Crystal  Symmetry  System  Functional  Remark  Computed band gap [eV]  experiment
Ag<sub>3</sub>YBr<sub>6</sub> (silver yttrium bromide)  Fm-3m, cubic  -  DFT-PBEsol  doubtful: the gap is so narrow that the bands may be crossed or inverted  0.05  -
NbW2MoS8  P3m1  -1.5% biaxial strain in the (0001) plane, other dimensions held  GFN1-xTB (tight binding)  doubtful: it relaxed to a cell whose proportions differ from the given one's by over 8%  0.00  -
Ga<sub>5</sub>AlP<sub>6</sub> (gallium aluminum phosphide)  P3m1, trigonal  +1% axial strain in the [1-100] direction  HSE06@PBE  -  2.04  -
ScN  P63mc  on the lattice of InN  DFT-PBEsol  -  2.75  unstrained ScN (rock salt, Fm-3m): band gap = 1.2 eV (ARPES)